{"formula": "ordered MnGe0.5Sn0.5", "sg": "No. 123", "xc": "LDA", "remark": "not the ground state; doubtful: it relaxed to a cell whose proportions differ from the given one's by over 8%", "incompressibility [GPa]": 157}
{"formula": "HfVO4", "sg": "No. 113", "xc": "HSE06", "total magnetic moment per atom [μ_B/atom]": 0.2}
{"formula": "Ti3Ru4Zn", "sg": "No. 166", "xc": "HISS", "DOS within ~0.2 eV of EF [states/eV per atom]": 0.460}
{"formula": "thiourea (CH4N2S)", "sg": "Pnma", "case": "at 6 GPa", "xc": "r2SCAN+D4", "remark": "doubtful", "hole effective mass mh* harmonically averaged over directions [mₑ]": 1.004}
{"formula": "MgSnF6", "sg": "No. 149", "xc": "HSE06", "unit-cell parameter a [angstrom]": 5.001, "c-axis length [angstrom]": 4.733, "calculated density [g/cc]": 4.162, "mean NN distance [angstrom]": 1.981}
{"formula": "UHg2", "sg": "No. 191", "xc": "PET-OMat-S (machine-learned potential)", "remark": "without LO-TO splitting", "highest phonon wavenumber at q = 0 (without LO–TO splitting) [1/cm]": 112}
{"formula": "C20H10I8O4", "sg": "No. 2", "xc": "HSE06+D3(BJ)", "remark": "doubtful", "me* [mₑ]": 2.36}
{"formula": "SnTe", "sg": "No. 109", "xc": "HSE06", "theoretical bandgap [eV]": 0.0, "experimental value": "SnTe (Fm-3m): band gap = 0.18 eV"}
{"formula": "GeMg4O5", "sg": "I4/mmm", "xc": "HLE17", "index of refraction at 589 nm": 2.103, "extinction coefficient at 589 nm": 0.258, "index of refraction at 193 nm": 2.172, "extinction coefficient at 193 nm": 0.696}
{"formula": "ordered Si0.5Ge0.375Sn0.125", "sg": "No. 35", "xc": "HSE06", "theoretical minimum direct band gap [eV]": 0.628, "median ħω of optical transitions [eV]": 4.091}
{"formula": "YTiF6", "sg": "Fm-3m", "case": "-0.5% biaxial strain in the (110) plane", "xc": "r²SCAN", "remark": "doubtful: the run may have ended in a false, metastable or unconverged electronic or spin state", "DOS within ~0.2 eV of EF [states/eV per atom]": 0.928, "spin polarization near the Fermi level [%]": 100, "strain energy [meV/atom]": 0.542, "mean in-plane stress (negative in compression) [GPa]": -0.755}
{"formula": "LaScP2", "sg": "R-3m", "xc": "PBEsol", "unit-cell parameter a [angstrom]": 3.983, "c-axis length [angstrom]": 19.36, "calculated density [g/cc]": 4.602, "mean NN distance [angstrom]": 2.758}
{"formula": "SnSSe", "sg": "No. 46", "xc": "RPA@r2SCAN", "ΔHf [eV per atom]": -0.4}
{"formula": "Mg2MnCdSeTe3", "sg": "No. 6", "xc": "r²SCAN", "remark": "not the ground state", "me* [mₑ]": 0.17}
{"formula": "PrMo2Si2C", "sg": "No. 123", "case": "(001) plane strained biaxially by -1.5%", "xc": "vdW-DF3-opt1", "cell volume per atom [Å³ per atom]": 16, "experimental value": "unstrained PrMo2Si2C (P4/mmm): volume = 16.01 Å³/atom (295 K, diffraction)"}
{"formula": "C3H9In", "sg": "P42/n", "case": "at 4.5 GPa", "xc": "PET-OMat-S+D3(BJ) (machine-learned potential)", "remark": "without LO-TO splitting", "highest phonon wavenumber at q = 0 (without LO–TO splitting) [1/cm]": 3159}
{"formula": "C4H4O2", "sg": "No. 2", "case": "P = 4 GPa", "xc": "optB88-vdW", "hole effective mass mh* harmonically averaged over directions [mₑ]": 2.432}
{"formula": "Mg3Cd2ZnO6", "sg": "No. 156", "xc": "PBEsol", "remark": "without LO-TO splitting", "highest phonon wavenumber at q = 0 (without LO–TO splitting) [1/cm]": 620}
{"formula": "Fe2Co4Si3Ge", "sg": "Pmm2", "xc": "vdW-DF-cx", "DOS within ~0.2 eV of EF [states/eV per atom]": 0.779, "spin polarization near the Fermi level [%]": -29.24, "largest on-site spin moment [Bohr magnetons]": 1.966}
{"formula": "SrBiCuS2Se", "sg": "No. 63", "xc": "PBEsol", "ΔHf [eV per atom]": -0.9}
{"formula": "Zn2GeAs3", "sg": "No. 8", "xc": "r²SCAN", "ΔHf [eV per atom]": -0.2}
{"formula": "C8H8O2Te2", "sg": "P-1", "case": "at 1.5 GPa", "xc": "r2SCAN+D3(BJ)-ATM+SOC", "DOS within ~0.4 eV of EF [states/eV per atom]": 0.086}
{"formula": "NaOsBr6", "sg": "No. 166", "case": "P = 1 GPa", "xc": "PBEsol", "total magnetic moment per atom [μ_B/atom]": 0.3}
{"formula": "In4BAs3Sb2", "sg": "No. 8", "case": "(001) plane strained biaxially by -1%", "xc": "r²SCAN", "d_max from Sb to its first coordination shell [angstrom]": 2.444, "strain component in the direction normal to (001) [%]": 0.767}
{"formula": "ordered Mg0.25Zn0.25Hg0.5Te", "sg": "No. 121", "case": "(001) plane strained biaxially by +2%", "xc": "HSE06", "theoretical bandgap [eV]": 1.1}
{"formula": "CoTeBr", "sg": "No. 156", "xc": "rev-vdW-DF2", "incompressibility [GPa]": 33}
{"formula": "Ag2SbOF5", "sg": "No. 44", "xc": "SevenNet-0+D3(BJ) (machine-learned potential)", "lowest zone-center optical phonon frequency (negative if imaginary) [1/cm]": -47.05}
{"formula": "KScSSe", "sg": "No. 160", "xc": "LDA", "cell volume per atom [Å³ per atom]": 23}
{"formula": "ordered Sb2S0.5Se2.5", "sg": "No. 12", "case": "-3.6% (001) biaxial strain, out-of-plane dimension fixed", "xc": "HSE06", "theoretical bandgap [eV]": 0.0}
{"formula": "Mn2Fe3Al4", "sg": "No. 164", "case": "P = 12 GPa", "xc": "vdW-DF-cx", "total magnetic moment per atom [μ_B/atom]": 1.0}
{"formula": "PdAuSb2", "sg": "No. 164", "xc": "HSE06", "remark": "doubtful: it includes the strain energy of another functional's geometry", "ΔHf [eV per atom]": -0.3}
{"formula": "ordered Hf0.5Zr0.5S1.25Te0.75", "sg": "No. 6", "xc": "r2SCAN+D3(BJ)", "ΔHf [eV per atom]": -1.5}